Simulation summary

In the lab, FeNi (P4/mmm) shows a volume of 11.49 Å³/atom (diffraction). MEAM (force field) gives tetrataenite (FeNi) a V/N of 11.5 Å^3/atom.
Experiment gives unstrained GaN (wurtzite, P63mc) a band gap of 3.4 eV (at Γ). HSEsol gives wurtzite GaN in P63mc (on the lattice of AlN) a calculated band-gap energy of 3.71 eV.
revTPSS predicts that trigonal C3Ge5 in P3m1, No. 156 (remark: doubtful: it includes the strain energy of another functional's geometry) has a formation energy per atom of 1.04 eV per atom.
PBE0@PBE gives hexagonal yttrium orthoaluminate in P63/mmc, No. 194 a calculated band-gap energy of 5.97 eV.
Experimentally, AlSb (F-43m) has a Debye temperature of 292 K (referred to 0 K). AM05 predicts that wurtzite aluminum antimonide has a Debye temperature from elastic constants of 284.4 K.
DFT-PBE predicts that Na2BaMgPNO8 in P3 (+2.4% uniaxial strain along [11-20]) has a c-axis lattice parameter of 7.252 Å, a ρ of 3.654 g/cm³, a mean nearest-neighbor separation of 1.733 Å, a shortest N nearest-neighbour distance of 1.320 Å, a maximum first-shell bond length around nitrogen of 1.444 Å and an average transverse strain of -0.723 %.
DFT-PBE predicts that tetragonal F6K2MnNa in I4/mmm, No. 139 (-2.4% (001) biaxial strain) has a lattice strain Δd/d0 of the (001) planes of 1.558 %.
PET-OMAD-S (machine-learned potential) predicts that TiNbB4 in P6/mmm has a formation energy per atom of -0.97 eV per atom.
PET-OMat-S+D3(BJ) (machine-learned potential) gives monoclinic HgMnTe2 in Cm, No. 8 a formation energy per atom of -0.07 eV per atom.
rVV10 predicts that monoclinic PtS2Se2Ti in P2/m, No. 10 has a formation energy per atom of -0.77 eV per atom.
MACE-MPA-0 (machine-learned potential) predicts that monoclinic Mn3Ni3Sn2 in Pm, No. 6 (ε_[100] = +2.4%, uniaxial) has an E_strain of 2.905 meV atom⁻¹ and a uniaxial tensile stress (negative in compression) of 2.524 GPa.
DFT-PBE predicts that tetragonal AlBi2Ga in P-4m2, No. 115 (ε_[001] = +1%, uniaxial) has a V/N of 33.6 Å^3/atom.
DFT (r2SCAN) predicts that monoclinic BiKO6Zr2 in C2/m, No. 12 (+1.5% biaxial strain parallel to (010), zero out-of-plane strain) has an E_strain of 5.108 meV atom⁻¹ and an avg. in-plane stress (+ = tension) of 2.909 GPa.
DFT-PBEsol gives monoclinic GeSi2 in Cm, No. 8 a shortest Ge nearest-neighbour distance of 2.393 Å and a maximum first-shell bond length around germanium of 2.461 Å.
DFT-PBEsol predicts that rhombohedral BiFeSe3 in R3m, No. 160 has a ρ of 7.154 g/cm³, a mean nearest-neighbor separation of 2.453 Å, an a-axis lattice constant of 6.843 Å, a c-axis lattice parameter of 8.617 Å and an avg. NN distance at the Se site (2 neighbors) of 2.453 Å.
DFT-PBEsol predicts that cubic rubidium hexaiodopalladate (Rb2PdI6) in Fm-3m, No. 225 (ε_[111] = -1.5%, uniaxial) has an E_strain of 0.553 meV atom⁻¹ and a uniaxial tensile stress (negative in compression) of -0.320 GPa.
DFT-PBE predicts that monoclinic GeSi in Cm, No. 8 (+1% (001) biaxial strain) has a maximum first-shell bond length around silicon of 2.456 Å and a lattice strain Δd/d0 of the (001) planes of -0.405 %.
When B2SiV5 (I4/mcm) is measured, a = 5.81, c = 10.79 Å (diffraction). DFT (r2SCAN) gives B2SiV5 T2 phase an a-axis lattice constant of 5.754 Å, a c-axis lattice parameter of 10.70 Å, a ρ of 5.709 g/cm³, a mean nearest-neighbor separation of 2.176 Å, a shortest V nearest-neighbour distance of 2.222 Å and a maximum first-shell bond length around vanadium of 2.674 Å.
Measurements on Al (Fm-3m) find a shear modulus of 26 GPa (bulk), a Young's modulus of 70 GPa (bulk), a C11 of 106.9 GPa (fcc, single crystal), a C12 of 60.7 GPa (fcc, 298 K) and a C44 of 28.5 GPa (single crystal, 293 K, ultrasonic). SevenNet-l3i5 (machine-learned potential) predicts that aluminum (Al) has a modulus of rigidity (Hill average) of 17.54 GPa, a Hill-averaged Young's modulus of 48.85 GPa, a stiffness matrix element C11 of 103.6 GPa, a stiffness matrix element C12 of 62.05 GPa and a stiffness matrix element C44 of 15.65 GPa.
DFT-PBE predicts that Co2CuAl in P-6m2 has a ρ of 7.272 g/cm³, a mean nearest-neighbor separation of 2.493 Å, an a-axis lattice constant of 2.615 Å, a c-axis lattice parameter of 8.033 Å and an avg. NN distance at the Cu site (12 neighbors) of 2.584 Å.
HSE06@PBE gives trigonal AlGa7P8 in P3m1, No. 156 a calculated band-gap energy of 2.14 eV.
Experiment gives BN (P63mc) a formation enthalpy of -262 kJ/mol (w-BN (wurtzitic), 298 K, derived from measured w-BN to h-BN transformation enthalpy, differential scanning calorimetry). PET-OMAD-S (machine-learned potential) predicts that wurtzite boron nitride (remark: doubtful: it includes the strain energy of another functional's geometry) has a formation energy per atom of -1.37 eV per atom.
MACE-MPA-0 (machine-learned potential) predicts that monoclinic GePb4Sn3 in Cm, No. 8 (remark: without LO-TO splitting) has a highest phonon wavenumber at q = 0 (without LO–TO splitting) of 168 1/cm.
When WSeS (P3m1) is measured, the optical gap is 1.89 eV (film, 1 layer, 4 K, reflectance contrast and photoluminescence). PBE+D3(BJ) predicts that hexagonal tungsten sulfoselenide (WSeS) in P-6m2, No. 187 (uniaxially strained by -2.25% along [11-20], zero transverse strain) has a calculated band-gap energy of 0.54 eV.
r2SCAN+rVV10 predicts that KScPb2Se6 in Amm2 has an electronic density of states near the Fermi level (within about 0.2 eV) of 0.170 states/eV per atom.
DFT-PBEsol predicts that orthorhombic CsPt3RbS4 in Cmcm, No. 63 has a hole effective mass (harmonic mean over directions) of 1.135 m_e and an energy difference ΔE with respect to the Fmm2 ordered configuration of 0.225 meV atom⁻¹.
RPBE gives orthorhombic CsF2IPb in Pmmm, No. 47 a formation energy per atom of -2.00 eV per atom.
DFT (r2SCAN) gives monoclinic C3Si5 in Pm, No. 6 (at 3 GPa) an electronic density of states near the Fermi level (within about 0.2 eV) of 0.227 states/eV per atom.
PBE+D3(BJ) gives triclinic Be4Br3I5 in P1, No. 1 a hole effective mass (harmonic mean over directions) of 2.717 m_e.
HSE06@PBE gives orthorhombic zirconium silicate (ZrSiO4) in Cmmm, No. 65 (at 6 GPa) a calculated Eg (direct) of 3.386 eV.
Experimentally, InP (F-43m) has a shear modulus of 34 GPa and a Young's modulus of 89 GPa. PET-OMAD-S (machine-learned potential) gives InP in P63/mmc a modulus of rigidity (Hill average) of 22.77 GPa, a Hill-averaged Young's modulus of 62.14 GPa and an energy relative to zinc blende of 245.3 meV atom⁻¹.
Measurements on CdS (wurtzite, P63mc) at ambient pressure find a band gap of 2.42 eV (at Γ). DFT-PBE gives hexagonal cadmium sulfide (at 1 GPa) a calculated Eg (direct) of 1.154 eV.